DFT results

Within PBEsol, SnS2 [Fd-3m] is found to have a volume of 24.0 Å³ per atom.
Within PET-OMat-S (machine-learned potential), copper antimony diselenide [P3m1] (remark: without LO-TO splitting) is found to have a highest zone-center phonon of 189 cm⁻¹. In experiments on CuSbSe2 (Pnma), the highest zone-centre phonon is 223.1 cm⁻¹ (film, far-infrared FTIR).
Within PBEsol, Al2GaN3 [I4/mmm] is found to have an elastic constant C13 of 173.1 GPa, an elastic constant C33 of 410.2 GPa, an elastic constant C44 of 270.1 GPa, a Poisson's ratio (Hill average) of 0.193, a longitudinal speed of sound in a polycrystal of 9.862 km/s and a transverse speed of sound in a polycrystal of 6.083 km/s.
Ag3In [P-3m1] (-2.4% biaxial strain in the (0001) plane) was studied in PBEsol (remark: doubtful), where its density of states within about 0.2 eV of the Fermi level equals 0.244 states/eV per atom and its mean Fermi velocity equals 12.40 10⁵ m/s.